| Crystal | Case | Functional | Lattice constant a [Å] | Lattice constant c [Å] | experiment |
|---|---|---|---|---|---|
| ε-gallium selenide | +1% biaxial strain in the (0001) plane | PBE+D3(BJ) | 3.817 | 15.79 | unstrained GaSe (P-6m2): a = 3.743, c = 15.919 Å (diffraction) |